Q: What does HSE06@PBE give for HfWO5 (I4mm)?
A: The calculated smallest direct gap is 3.280 eV.

Task: estimate the HSE06@PBE result for MgZnO2 (Pmmn) (+2% biaxial strain in the (010) plane, other dimensions held).
Answer: calculated smallest direct gap 4.440 eV
As measured, MgZnO2 (alloy, P63mc) has a band gap of 4.5 eV (film).

Q: What does optB88-vdW give for Ru4Ge3C (R3) (remark: doubtful: the gap is so narrow that the bands may be crossed or inverted)?
A: The calculated smallest direct gap is 0.173 eV.

Q: What does HSE06@PBE give for ordered Hf0.5Zr0.5O2 (Pc) (biaxial ε_∥ = -2%, (100) plane)?
A: The calculated smallest direct gap is 5.930 eV.

Task: estimate the DFT-r2SCAN result for Mg4HfSiO8 (F-43m).
Answer: calculated smallest direct gap 5.240 eV

Q: What does DFT-r2SCAN give for defect chalcopyrite CdGa2Se4?
A: The calculated smallest direct gap is 1.803 eV.
When it is measured, the smallest direct gap is 2.5 eV (photoconductivity).

Q: What does DFT-PBE give for ordered Ba0.5Ca0.5HfO3 (P4/mmm)?
A: The calculated smallest direct gap is 3.930 eV.

Q: What does WC+SOC give for CdSiN2 (R3m) (with the lattice vectors of ZnSiN2)?
A: The calculated smallest direct gap is 0.233 eV.

Q: What does PBE0@PBE give for In2GeSiO7 (Cm) (biaxially strained by +2.4% in the (010) plane, cell otherwise fixed)?
A: The calculated smallest direct gap is 4.295 eV.

Q: What does DFT-r2SCAN give for ordered Zn0.5Cd0.5Ga0.5Al1.5O4 (R3m) (biaxial ε_∥ = +1.5%, (0001) plane)?
A: The calculated smallest direct gap is 3.406 eV.

Q: What does r2SCAN+D3(BJ) give for ilmenite CdSnO3 (R-3) (at 3 GPa)?
A: The calculated smallest direct gap is 1.976 eV.
When CdSnO3 (ilmenite, R-3) at ambient pressure is measured, the band gap is 3.07 eV.

Task: estimate the HSE06@PBE result for Ba2InTaO6 (P4/mmm).
Answer: calculated smallest direct gap 3.876 eV

Q: What does AM05 give for BaPbF4 (P4/nmm)?
A: The calculated smallest direct gap is 4.119 eV.

Q: What does DFT-PBEsol give for Cu3AsS3 (R3c)?
A: The calculated smallest direct gap is 1.328 eV.
Experiment gives Cu3AsS3 (I-43m) a band gap of 1.0 eV (approximate).

Q: What does DFT-HSE06 give for BaSr2Ti3O9 (P-3m1)?
A: The calculated smallest direct gap is 3.570 eV.

Task: estimate the DFT-HSE06 result for BiSbSeTe2 (C2/m) (biaxial ε_∥ = -1.5%, (100) plane).
Answer: calculated smallest direct gap 0.302 eV